First-principles data

When P(Te) (site 2 of 4) in trigonal TiHfSe2Te2 in P3m1, trigonal (1 out of 12) is calculated with PET-MAD-S 1.6 (machine-learned potential) (remark: doubtful: it includes the strain energy of another functional's geometry), the substitution energy E_sub is 0.92 eV.
When the monoclinic InAuPd4 (100) surface in C2/m, monoclinic (4.2-Å-thick slab) is calculated with vdW-DF-C09, the density of electronic states g(E) within roughly 0.2 eV on either side of the Fermi level is 0.697 states/eV per atom.
We ran HSEsol on the (11-20) surface of SrGa5 in P6/mmm (9.1 Å film) and found that its electron work function is 3.45 eV.
We ran hybrid DFT (HSE06) on trigonal VTa2Na9Te12 in P3m1, trigonal and found that its atomic volume is 32.0 Å³/atom.
We ran PBEsol+DMFT on Co3IrGa4 in Pmmm and found that its calculated bandgap is 0.00 eV.
When the (11-20) surface of Hf4SbAsP2 in P-6m2 (9.3 Å film) is calculated with r2SCAN+SOC (remark: doubtful: it includes the strain energy of another functional's geometry), the surface energy γ is 1.71 J/m^2.
We ran HSEsol on orthorhombic Zn2AgPd8 in Immm, orthorhombic and found that its density of electronic states g(E) within roughly 0.4 eV on either side of the Fermi level is 0.582 states/eV per atom.
When neutral v(Ru) in cubic ZnRu2V in Fm-3m, cubic (32-atom cell, chemical potentials of the pure elements) is calculated with r2SCAN+D3(BJ)-ATM, the formation enthalpy is 1.98 eV.
We ran hybrid DFT (HSE06) on monoclinic Pt2MgSi2 in C2/m, monoclinic and found that its density of electronic states g(E) within roughly 0.4 eV on either side of the Fermi level is 0.228 states/eV per atom.
When Ti(Zr) (13-fold site) in monoclinic Zr3Fe2Si4 in C2/m, monoclinic (1 out of 9) is calculated with r2SCAN+rVV10, the density of electronic states g(E) within roughly 0.4 eV on either side of the Fermi level is 0.519 states/eV per atom.
When Ta(Ti) (site 1 of 3) in trigonal Ga6Ti10C in P-31m, trigonal (with 3.33% tantalum) is calculated with DFT (r2SCAN), the density of electronic states g(E) within roughly 0.4 eV on either side of the Fermi level is 0.822 states/eV per atom.
We ran MACE-MPA-0 (machine-learned potential) on monoclinic ZnRh2Ca2 in C2/c, monoclinic and found that its K0 is 59 GPa.
We ran hybrid DFT (HSE06) on the monoclinic NbLi2O3 (010) surface in C2/m, monoclinic (4.4-Å-thick slab) and found that its calculated bandgap is 3.61 eV.
We ran PBEsol+DMFT on tetragonal CoIr2Mn in P4/mmm, tetragonal and found that its long-time d-shell moment in the paramagnet (maximum over sites) is 2.674 Bohr magnetons and its largest instantaneous d-shell magnetic moment is 3.121 Bohr magnetons.
We ran hybrid DFT (HSE06) on monoclinic KRbI2O6 in Pm, monoclinic and found that its calculated largest eigenvalue gap in the neighborhood of the Fermi level is 3.964 eV and its calculated HOMO-LUMO energy gap ΔEHL is 3.964 eV.
When Ge(Zn) in monoclinic Zn2PN3 in Cm, monoclinic (1 out of 12) is calculated with mBJ, the calculated largest eigenvalue gap in the neighborhood of the Fermi level is 2.363 eV and the calculated HOMO-LUMO energy gap ΔEHL is 2.363 eV. Experiment gives Zn2PN3 (Cmc21) an optical gap of 3.7 eV (at an unstated temperature, by diffuse reflectance spectroscopy, on a powder).
When a neutral Ga vacancy (site 3 of 4) in Ga4Al4P7As in P1 (32-atom cell, from the pure elements) is calculated with N12 (remark: doubtful: it includes the strain energy of another functional's geometry), the formation enthalpy is 4.74 eV.
When Zn(Mn) in tetragonal Al2Ir2FeMnHf2 in P-4m2, tetragonal (1 out of 4) is calculated with DFT-PBEsol, the substitution energy E_sub is -0.10 eV.
When BaRu2O6 in Pbam is calculated with hybrid DFT (HSE06) (remark: doubtful: it includes the strain energy of another functional's geometry), the formation energy is -1.23 eV/atom.
We ran DFT-PBEsol on neutral V(Ni) (site 2 of 2) in hexagonal CuNi6Ge in P-6m2, hexagonal (24-atom cell, chemical potentials of the pure elements) and found that its formation enthalpy is 1.25 eV.
When a neutral N vacancy (site 3 of 5) in Ga8N7P in Cm (32-atom cell, from the pure elements) is calculated with hybrid DFT (HSE06) (remark: doubtful: it includes the strain energy of another functional's geometry), the formation enthalpy is 3.36 eV.
We ran HSE12s on the monoclinic PdTeSe (010) surface in P2_1/m, monoclinic (5.9-Å-thick slab) and found that its density of electronic states g(E) within roughly 0.2 eV on either side of the Fermi level is 0.346 states/eV per atom.
When the (010) surface of Sc3Hf2ZrN6 in C2/m (14.3 Å film) is calculated with hybrid DFT (HSE06), the calculated bandgap is 0.00 eV.
When the hexagonal CoTa (10-10) surface in P6_3/mmc, hexagonal (4.3-Å-thick slab) is calculated with DFT-PBEsol, the density of electronic states g(E) within roughly 0.2 eV on either side of the Fermi level is 1.481 states/eV per atom, the spin polarisation of the electronic states near the Fermi level is -0.10 % and the largest single-site spin moment (m_max) is 0.737 Bohr magnetons.
We ran DFT (r2SCAN) on Zn(Al) in trigonal Al2ZrSr3O9 in P-3m1, trigonal (1 out of 4) and found that its substitution energy E_sub is 6.77 eV.
When neutral V(Al) (site 1 of 5) in trigonal Al5In3N6P2 in P3m1, trigonal (64-atom cell, chemical potentials of the pure elements) is calculated with PET-OMat-S (machine-learned potential), the formation enthalpy is 4.86 eV.
We ran r2SCAN-L on trigonal Al4La3Si6 in P-3m1, trigonal and found that its density of electronic states g(E) within roughly 0.4 eV on either side of the Fermi level is 0.351 states/eV per atom.
We ran MACE-MPA-0 (machine-learned potential) on neutral Sc(i) in monoclinic Sc6GeSe2S3 in C2/m, monoclinic (36-atom cell, chemical potentials of the pure elements) and found that its formation enthalpy is 4.37 eV.
We ran r2SCAN+D3(BJ) on trigonal ZrHf2S4Te2 in P3m1, trigonal and found that its lattice parameter a is 3.740 Å and its c-axis length is 18.65 Å.
When the hexagonal GaRuMg2 (10-10) surface in P6_3/mmc, hexagonal (3.7-Å-thick slab) is calculated with hybrid DFT (HSE06) (remark: doubtful: it includes the strain energy of another functional's geometry), the surface energy γ is 1.20 J/m^2.
We ran r2SCAN+SOC on BaCaPt3Cu in R3m and found that its atomic volume is 19.4 Å³/atom.
When Sb(Cd) in cubic CdCsCl3 in Pm-3m, cubic (1 out of 8) is calculated with DFT (r2SCAN), the calculated largest eigenvalue gap in the neighborhood of the Fermi level is 2.723 eV and the calculated HOMO-LUMO energy gap ΔEHL is 0.000 eV. In the lab, undoped CdCsCl3 (P63/mmc) shows an optical gap of 4.75 eV (optical absorption).